In the lab, C12H10Cl2HgN2O4 (P-1) shows a volume of 11.63 Å³/atom (298 K, diffraction). At the rVV10 level, C12H10Cl2HgN2O4 (P-1, No. 2) shows a V/N of 11 Å³/atom. At the DFT (PBEsol) level, Ti10Mn8FeCu (I4/mmm, No. 139) shows a volumetric mass density of 6.744 g/cm3, an average distance from each atom to its closest neighbor of 2.536 Å, a lattice constant a of 4.165 Å, a length of lattice vector c of 29.45 Å and an average nearest-neighbor distance at the 8-coordinate Cu site of 2.590 Å. At the PET-OMat-S (machine-learned potential) level, NbMoCo10 (P312) (at 1.5 GPa) shows a V/N of 12 Å³/atom. In experiments on UOS (P4/nmm), the volume is 16.43 Å³/atom (100 K, diffraction). At the PET-OMat-S (machine-learned potential) level, uranium(IV) oxysulfide (UOS) (P4/nmm, No. 129) shows a V/N of 16 Å³/atom.